Simulation summary

Li2MgPb [P63/mmc], -2.4% biaxial strain in the (10-10) plane
functional: SevenNet-0 (machine-learned potential)
V/N: 21.8 Å3/atom
experiment: unstrained Li2MgPb (Fm-3m): volume = 19.49 Å³/atom (diffraction)